Simulation summary

YbTe (Fm-3m); PBEsol, at 300 K with vibrations, on the crystal relaxed again in that; cell volume per atom: 29.6 Å^3/atom [measured: volume = 32.25 Å³/atom (diffraction)]
zincblende BeSe (F-43m); revTPSS; ΔEf: -0.83 eV/atom
fcc Pt; AM05; C33: 360 GPa; C44: 76.6 GPa; C66: 76.6 GPa [measured: C44 = 76.5 GPa (single crystal, 300 K)]
Ba4Ru3O10 (Cmce); DFT (PBEsol) (remark: in its own antiferromagnetic order); net magnetic moment μ: 0.00 μB per atom
RbCuZrS3 (Cmcm), with r2SCAN cell and atomic positions; DD-RSH-CAM with spin-orbit coupling; calculated minimum direct band gap: 1.96 eV [measured: band gap = 1.44 eV (diffuse reflectance)]
RbAuCl4 (C2/c); r2SCAN+rVV10; cell volume per atom: 28.1 Å^3/atom [measured: volume = 29.33 Å³/atom (diffraction)]
Tl2Hg3S4 (C2/c), on the r2SCAN+rVV10 structure; CAM-B3LYP; calculated minimum direct band gap: 4.94 eV
Rb (Im-3m); HSEsol; a-axis lattice constant: 5.651 Å [measured: a = 5.7 Å (bcc)]
CdI2-type VCl2 (P-3m1); BLYP (remark: it relaxed far from the starting structure); cell volume per atom: 44.1 Å^3/atom
chalcopyrite AgAlSe2; HSEsol; cell volume per atom: 24.0 Å^3/atom [measured: volume = 23.83 Å³/atom (diffraction)]
L21 Rh2MnSn; PBE0; ΔEf: -0.85 eV/atom
Zn2GeO4 (R-3); DFT (PBE); cell volume per atom: 13.9 Å^3/atom [measured: volume = 13.41 Å³/atom (diffraction)]
rocksalt PbSe; r2SCAN+D3; cell volume per atom: 28.9 Å^3/atom [measured: volume = 28.45 Å³/atom (120 K, diffraction)]
PbFe12O19 (P63/mmc); PBE+U; cell volume per atom: 11.2 Å^3/atom [measured: volume = 10.44 Å³/atom (diffraction)]
zincite (ZnO); PBE0; Debye temp.: 422 K [measured: Debye temperature = 415 K]
chalcopyrite CuGaSe2; PET-MAD, Reuss's bound at 300 K, on a structure that the potential relaxed and DFT didn't; compression modulus: 61 GPa [measured: bulk modulus = 71 GPa (chalcopyrite)]